First-principles data

Within DFT-PBE, La2 Lu1 O6 Sc1 (Cm, monoclinic) is found to have an E_f of -3.48 eV per atom.
Within MACE-MPA-0 (machine-learned potential), fcc NiH (remark: without LO-TO splitting) is found to have a highest optical phonon frequency at Γ of 425 cm^-1.
Bi1 S3 (R3m, rhombohedral) was studied in PBE+D4, where its E_f equals 0.05 eV per atom.
Within DFT (LDA), Hf1 Si1 (Cmmm, orthorhombic) (in the TiSi lattice) is found to have a lowest zone-center optical phonon frequency (negative if imaginary) of 179.7 cm^-1.
C1 Si1 Sn1 Ta1 (Pmn21, orthorhombic) was studied in DFT-PBEsol, where its density of states within about 0.2 eV of the Fermi energy equals 0.463 states/eV per atom.
Ge4 Si1 Sn1 (Imm2, orthorhombic) (-1% (001) biaxial strain) was studied in DFT-PBE, where its average of the two in-plane principal stresses (tension taken as positive) equals -1.055 GPa.
Within DFT (r2SCAN), enargite-type Cu3PSe4 (+1% (100) biaxial strain) is found to have an a of 7.614 angstrom, a lattice parameter b of 6.734 angstrom, a lattice parameter c of 6.439 angstrom, a crystallographic density Dx of 5.407 g/cm3, a mean nearest-neighbor separation of 2.323 angstrom and a smallest first-neighbour distance of selenium of 2.266 angstrom. Measurements on Cu3PSe4 (Pmn21) find a = 7.685, b = 6.656, c = 6.377 Å (diffraction, on the paper's own axes).
Co1 Ru1 (Cmmm, orthorhombic) was studied in WC, where its magnetic moment equals 1.17 Bohr magnetons per atom.
Bi1 Ga1 In2 S6 (R3, rhombohedral) was studied in BLYP, where its me* equals 0.92 mₑ.
Within DFT-PBE, Mn1 O7 Sb2 Zn1 (C2, monoclinic) (uniaxial strain ε = +0.8% along [010]) is found to have a largest Sb–ligand distance in the first coordination shell of 2.089 angstrom and a mean transverse normal strain of -0.251 %.
Within HSE06@PBE, Br6 Cd1 Cs2 Pb1 (P4/mmm, tetragonal) (+1.5% (100) biaxial strain) is found to have a calculated bandgap energy of 1.44 eV.
Within DFT (LDA), CaAg2GeO4 (I-42m) (+0.8% uniaxial strain along [100]) (remark: doubtful) is found to have a hole effective mass mh* harmonically averaged over directions of 2.576 mₑ.
Within DFT (r2SCAN), As1 Ga2 N1 (P3m1, trigonal) (-1.2% (0001) biaxial strain) is found to have a density of states within about 0.2 eV of the Fermi energy of 0.124 states/eV per atom.
Within DFT-PBE, Ba1 Mn1 Sb2 (I4/mmm, tetragonal) (+1.2% (001) biaxial strain) (remark: not the ground state) is found to have a density of states within about 0.2 eV of the Fermi energy of 0.753 states/eV per atom, a spin polarisation in the vicinity of the Fermi level of -15.34 %, a largest local spin magnetic moment μ_spin of 3.840 μ_B, a strain energy per atom of 1.629 meV/atom and an average of the two in-plane principal stresses (tension taken as positive) of 0.631 GPa. As measured, Ba1 Mn1 Sb2 (I4/mmm) has an ordered moment of 3.95 μB (for Mn, at 4 K, by neutron diffraction, on a single crystal).
rock-salt CsCl was studied in GW (G₀W₀@PBE), where its calculated smallest direct gap equals 7.704 eV. Measurements on CsCl (Pm-3m) find a band gap of 8.3 eV.
Al1 N1 (P63/mmc, hexagonal) (relaxed from the NiAs structure type) was studied in DFT-PBEsol, where its bulk elastic modulus equals 240 GPa. Experimentally, Al1 N1 (wurtzite, P63mc) has a bulk modulus of 210 GPa (derived from measured elastic constants).
Within DFT (r2SCAN), As5 Ga4 Sb1 (I-4, tetragonal) (remark: doubtful: the cell is unstable against strain in DFT) is found to have an elastic stiffness constant C11 of 67.69 GPa, an elastic stiffness constant C12 of 62.28 GPa, an elastic stiffness constant C13 of 50.56 GPa, an elastic stiffness constant C33 of 91.00 GPa and an elastic stiffness constant C44 of -12.99 GPa.
Within HSE06@PBE, 2H-ZnS is found to have a calculated bandgap energy of 3.46 eV. As measured, it has a band gap of 3.91 eV (2H, 2 K, gap at Gamma).
Within DFT (LDA), a 2D form of Sb (ε_biax = +2% in plane) is found to have a WF of 4.11 eV.
Within MEAM (force field), Cu1 Pt1 (P4mm, tetragonal) (uniaxial strain ε = -3% along [100]) is found to have a cell volume per atom of 13.5 Å³ per atom.
As1 In5 N1 P3 (Imm2, orthorhombic) was studied in DFT-PBEsol, where its cell volume per atom equals 23.6 Å³ per atom.
Mo1 Re1 S6 (P4/m, tetragonal) (at a pressure of 8 GPa) was studied in RPBE+SOC, where its density of states within about 0.2 eV of the Fermi energy equals 0.334 states/eV per atom.
Within DFT (LDA), TaZrS4 (P-6m2) (on the lattice of TaMoS4) is found to have a density of states within about 0.2 eV of the Fermi energy of 0.442 states/eV per atom.
Within DFT-PBEsol, O6 Pb1 Sr1 Ti2 (I-42m, tetragonal) (-1% (001) biaxial strain) is found to have an a of 5.462 angstrom, a lattice parameter c of 7.906 angstrom, a crystallographic density Dx of 6.850 g/cm3, a mean nearest-neighbor separation of 2.085 angstrom, a smallest first-neighbour distance of strontium of 2.617 angstrom and a largest Sr–ligand distance in the first coordination shell of 2.918 angstrom.